First-principles data

Within r2SCAN, a (110) slab of Ru2Y3Zn [P4/mmm] (4.8 Å film) is found to have a work function of 3.20 eV. Within rVV10, an atomically thin sheet of NbS8Sn3 [P2/m] (1 layer) (remark: doubtful: the cells may differ in a second way, such as a distortion that only some of them made, so their differences needn't come from the stated change) is found to have a density of states within about 0.2 eV of the Fermi level of 0.193 states/eV per atom. AlGaIn8P6Sb4 [C2] was studied in PBEsol (remark: doubtful: it relaxed to a cell whose proportions differ from the given one's by over 8%), where its formation energy equals -0.13 eV per atom. Within r2SCAN, a (110) slab of RuSc4Zn [P4/mmm] (9.1 Å film) is found to have a surface energy of 1.47 J/m². HfPtSe3Te [Cm] was studied in vdW-DF2 (remark: doubtful: it includes the strain energy of another functional's geometry), where its formation energy equals -0.64 eV per atom. Within PET-OMAD-S (machine-learned potential), CdSe4Sn3 [R-3m] is found to have a formation energy of -0.45 eV per atom. A (010) slab of CoIr2Ru [Cm] (5.4 Å film) was studied in PBEsol, where its density of states within about 0.2 eV of the Fermi level equals 1.618 states/eV per atom, its spin polarisation near the Fermi level equals -6.34 % and its largest spin moment on one atom equals 1.604 μB. Within OFR2, arsenic at the selenium position (As_Se) (site 3 of 5) in HfSSe5Zr2 [P3m1] (1 in 20) is found to have a calculated gap between filled and empty levels of 0.000 eV. CIn4S2Si [I-42m] was studied in PET-OMAD-S+D3(BJ) (machine-learned potential), where its shear modulus (Hill average) equals 32.31 GPa, its Young's modulus (Hill average) equals 83.73 GPa, its highest zone-centre vibration of the computed cell equals 586.3 cm⁻¹, its energy of mixing from In2CS and In2SiS in the P-4m2 structure equals 4.599 meV/atom, its Poisson's ratio (Hill average) equals 0.296 and its longitudinal speed of sound in a polycrystal equals 4.668 km/s. Within PBEsol, a (110) slab of Ir5W4Zn [P4/mmm] (7.8 Å film) is found to have a work function of 4.97 eV. Within SOGGA, niobium at the scandium position (Nb_Sc) in CScSnZr [P-3m1] (1 in 8) (remark: doubtful: it includes the strain energy of another functional's geometry) is found to have a substitution energy of -0.10 eV. Within PBEsol, niobium at the tantalum position (Nb_Ta) in Ge2O8ScTa [I-4] (1 in 4) is found to have a substitution energy of 0.72 eV. NTi2 [P-31m] was studied in MACE-MPA-0 (machine-learned potential), where its formation energy equals -1.35 eV per atom. Experimentally, NTi2 (P42/mnm) has a formation enthalpy of -397.4 kJ/mol (handbook value quoted as experimental). Within r2SCAN, Zn25Cd2 [Cm] (far pair) is found to have a shortest distance between the two Cd atoms of 4.517 Å. LaO3Y [C2/m] was studied in HISS, where its volume equals 14.9 Å³ per atom. Within mBEEF, a neutral yttrium vacancy (V_Y) (3-fold site) in Ge5SY8 [I-4] (28-atom cell, from the pure elements) (remark: doubtful: it includes the strain energy of another functional's geometry) is found to have a formation energy of 1.46 eV.